[DFT (r2SCAN)] Cd1 Li2 Pb1 [R3m]: volume = 20.4 Å³/atom [experiment: Cd1 Li2 Pb1 (F-43m): volume 19.97 Å³/atom (diffraction)]
[r2SCAN+rVV10] Au2SiS4 [C2/m]: density = 5.60 g/cm³, cohesive energy = 3.85 eV/atom